1. Re20Zn3Al7 [Cmmm]: r2SCAN meta-GGA D_calc 16.00 g/cm^3, E_coh 6.09 eV atom⁻¹, DOS at EF 0.45 per eV per atom
2. hexagonal La2O3 [P-3m1]: r2SCAN meta-GGA D_calc 6.58 g/cm^3, energy relative to competing phases -448 meV/atom, E_coh 6.96 eV atom⁻¹ [measured: density = 6.51 g/cm³ (approximate), cohesive energy = 7.03 eV per atom (with the zero-point motion left in, extrapolated to 0 K, from enthalpies of formation and atomisation)]
3. Nb6Ga3N2 [P6_3/mcm]: r2SCAN meta-GGA D_calc 7.97 g/cm^3, energy relative to competing phases 88 meV/atom, E_coh 5.84 eV atom⁻¹, DOS at EF 0.31 per eV per atom
4. BeGa2SiAs4 [I-42m]: r2SCAN meta-GGA D_calc 4.76 g/cm^3, energy relative to competing phases 14 meV/atom, E_coh 3.56 eV atom⁻¹
5. Ta6BeGe2 [P-62m]: DFT (PBEsol) D_calc 14.41 g/cm^3, energy relative to competing phases 83 meV/atom, DOS at EF 1.12 per eV per atom
6. CaIn2 [P6_3/mmc]: r2SCAN meta-GGA D_calc 5.52 g/cm^3, energy relative to competing phases -119 meV/atom, E_coh 2.89 eV atom⁻¹, DOS at EF 0.12 per eV per atom
7. Li4TeO5 [P-1]: r2SCAN meta-GGA D_calc 4.30 g/cm^3, energy relative to competing phases -47 meV/atom, E_coh 4.19 eV atom⁻¹
8. Ni4Hg2ZnAl2 [I4/mmm]: r2SCAN meta-GGA D_calc 10.20 g/cm^3, energy relative to competing phases 97 meV/atom, E_coh 3.42 eV atom⁻¹, DOS at EF 0.40 per eV per atom
9. RbC8 [Fddd]: r2SCAN meta-GGA D_calc 2.51 g/cm^3, energy relative to competing phases -23 meV/atom, E_coh 6.91 eV atom⁻¹, DOS at EF 0.20 per eV per atom
10. Hg4Al2GeTe5Br8 [I-4]: r²SCAN+rVV10 D_calc 5.83 g/cm^3, energy relative to competing phases 82 meV/atom, E_coh 2.53 eV atom⁻¹
11. Ti2ReN [R-3m]: r2SCAN meta-GGA D_calc 9.82 g/cm^3, energy relative to competing phases 139 meV/atom, E_coh 6.51 eV atom⁻¹, DOS at EF 0.35 per eV per atom
12. hafnium monoxide [P-62m]: r2SCAN meta-GGA D_calc 12.98 g/cm^3, E_coh 7.39 eV atom⁻¹, DOS at EF 0.009 per eV per atom
13. Hf3ZnN [Pm-3m]: r2SCAN meta-GGA D_calc 12.24 g/cm^3, energy relative to competing phases 182 meV/atom, E_coh 5.87 eV atom⁻¹, DOS at EF 0.46 per eV per atom
14. PbYTaO6 [C2/c]: r2SCAN meta-GGA D_calc 8.13 g/cm^3, E_coh 6.15 eV atom⁻¹
15. Tl3Ga5O12 [Pc]: r²SCAN+rVV10 D_calc 8.11 g/cm^3, energy relative to competing phases 49 meV/atom, E_coh 4.43 eV atom⁻¹
16. Na3CuTa4O12 [P4_2/nmc]: r2SCAN meta-GGA D_calc 7.64 g/cm^3, energy relative to competing phases 35 meV/atom
17. HfTi2Ta3 [P3m1]: r2SCAN meta-GGA D_calc 12.14 g/cm^3, energy relative to competing phases 117 meV/atom, E_coh 6.50 eV atom⁻¹, DOS at EF 1.32 per eV per atom
18. ZrTa3Re4 [P4/mmm]: r2SCAN meta-GGA D_calc 17.27 g/cm^3, energy relative to competing phases 26 meV/atom, E_coh 7.91 eV atom⁻¹, DOS at EF 0.56 per eV per atom
19. Rb2CaHf3O8 [R-3m]: r2SCAN meta-GGA D_calc 5.93 g/cm^3, energy relative to competing phases 61 meV/atom, E_coh 6.47 eV atom⁻¹
20. TiRh4Al [I4/mmm]: r2SCAN meta-GGA D_calc 9.79 g/cm^3, energy relative to competing phases 51 meV/atom, E_coh 5.79 eV atom⁻¹, DOS at EF 0.57 per eV per atom
21. HfTaNb2P3S [P3m1]: r2SCAN meta-GGA D_calc 8.54 g/cm^3, energy relative to competing phases 48 meV/atom, E_coh 6.22 eV atom⁻¹, DOS at EF 0.18 per eV per atom
22. YB3 [Amm2]: r2SCAN meta-GGA D_calc 4.58 g/cm^3, E_coh 6.27 eV atom⁻¹, DOS at EF 0.183 per eV per atom
23. Hf3N2 [R-3c]: r²SCAN+rVV10 D_calc 13.64 g/cm^3, energy relative to competing phases 54 meV/atom, E_coh 7.56 eV atom⁻¹, DOS at EF 0.31 per eV per atom
24. tetragonal SrTiO3 [I4/mcm]: DFT (PBEsol) D_calc 5.18 g/cm^3, energy relative to competing phases -46 meV/atom [measured: SrTiO3 (cubic, Pm-3m): density = 5.1 g/cm³ (298 K)]